First-principles data

Crystal	Symmetry	System	Theory	Result	measured
C15 ZrV2	Fd-3m, cubic	-	r2SCAN meta-GGA	volume 17.0 Å³/atom	volume 17.09 Å³/atom (diffraction)
tetragonal HfPd4Al	I4/mmm, tetragonal	-	r2SCAN meta-GGA	volume 15.2 Å³/atom	-
monoclinic Hg2WO4	Pc, monoclinic	-	HSE06 hybrid DFT	volume 16.8 Å³/atom	-
orthorhombic CuHgTeI	Pmma, orthorhombic	-	HSE06+D3	formation energy -0.21 eV/atom	-
tetragonal TiNb2Cu	P4/nmm, tetragonal	-	r2SCAN meta-GGA	bulk modulus 156 GPa	-
rhombohedral CaCdHf2O6	R3, rhombohedral	-	r2SCAN meta-GGA	net magnetic moment 0.00 μB/atom	-
monoclinic SnGeSi4	P2/m, monoclinic	-	r2SCAN meta-GGA	shear modulus 45 GPa; Young's modulus 113 GPa	-
monoclinic ordered TlAgHg0.5Zn1.5As2Se6	C2, monoclinic	pair: Hg Zn	PET-MAD, in a cluster expansion on structures that the potential relaxed and DFT didn't	ordering energy by a learned potential's cluster expansion 7 meV per atom	-
VRu3C	Pm-3m	(111) surface	r2SCAN meta-GGA	work function 5.13 eV	-
1T'''-MoS2	P31m	-	r2SCAN meta-GGA	electronic permittivity by r2SCAN 18.60	MoS2 (2H, P63/mmc): electronic permittivity 6.25 (along c, infrared reflectivity)
orthorhombic KGa2(N3)N2	Cmc21, orthorhombic	-	r2SCAN meta-GGA	formation energy -0.32 eV/atom	-
CaMg2Bi2	R-3m	carriers: holes, per-atom: 0.1	r2SCAN meta-GGA	superconducting temperature with 0.1 holes per atom in r2SCAN 0.0 K; superconducting temperature by anisotropic theory with 0.1 holes per atom in r2SCAN 0.1 K; electron-phonon coupling λ with 0.1 holes per atom in r2SCAN 0.36; logarithmic mean energy of the phonons that couple with 0.1 holes per atom in r2SCAN 5.6 meV	-
orthorhombic GdMnCu4	Cmmm, orthorhombic	-	r2SCAN meta-GGA	shear modulus 48 GPa; Young's modulus 124 GPa	-
CaHgTi2O6	I-42m	-	r2SCAN meta-GGA	electronic permittivity by r2SCAN 6.75	-
tetragonal Mg6Be24Se25S5	P-4m2, tetragonal	element: Mg	r²SCAN+rVV10, harmonic	lowest optical phonon at Γ (negative if imaginary) by r2SCAN 14 cm⁻¹; highest phonon at Γ without the LO shift by r2SCAN 601 cm⁻¹; lowest phonon among the waves that double the cell (negative if imaginary) by r2SCAN 6 cm⁻¹; most imaginary phonon (negative, or 0 if there is none) by r2SCAN 0 cm⁻¹; top of the phonon spectrum by r2SCAN 606 cm⁻¹; mean phonon frequency by r2SCAN 308 cm⁻¹	-
Be3B8O6N6	Pmm2	-	r2SCAN meta-GGA	net magnetic moment 0.00 μB/atom	-
monoclinic Co3Mn7O11	P21, monoclinic	temperature: 300	r²SCAN+U	share of the heat-carrying phonons' scattering that is by four-phonon collisions at 300 K by the Boltzmann equation in r2SCAN+U 18.5 %; free path beyond which half of the heat is carried at 300 K by the Boltzmann equation in r2SCAN+U 10.1 nm	-
rhombohedral GaCr(BO3)2	R-3, rhombohedral	-	r²SCAN+U	formation energy -2.49 eV/atom	-
monoclinic ordered CuGaSe1.5S0.5	C2, monoclinic	-	AMSET without the carriers' screening of phonons (r²SCAN's bands fitted to HSE06's, with spin-orbit coupling)	mobility of electrons at 600 K by AMSET 287 cm²/(V s); Seebeck coefficient with 10¹⁹ electrons per cm³ at 600 K by AMSET -158 μV/K; mobility of electrons at 600 K by AMSET along the second-best axis 287 cm²/(V s); rate at which polar phonons scatter electrons in the pure crystal at 600 K 36.1 per ps; share of polar phonons in the pure crystal's scattering of electrons at 600 K 94 %; conductivity with 10¹⁹ electrons per cm³ at 600 K by AMSET 299 S/cm	-
tetragonal MgTe3	P42/mmc, tetragonal	-	r2SCAN meta-GGA	net magnetic moment 0.00 μB/atom	-
hexagonal Mg2BeP2	P63/mmc, hexagonal	-	HSE06 hybrid DFT	computed band gap 1.60 eV	-
rhombohedral PF3	R-3, rhombohedral	-	HSE06+D3	formation energy -2.43 eV/atom	-
TcOsGa2AlGe	C2	(10-1) surface	r2SCAN meta-GGA	surface energy 1.88 J/m2	-
hexagonal Co3Be4B2	P-62m, hexagonal	-	r2SCAN meta-GGA	density 5.44 g/cm³; energy above competing phases 110 meV/atom; cohesive energy 4.80 eV/atom; states at Fermi level 0.28 per eV per atom	-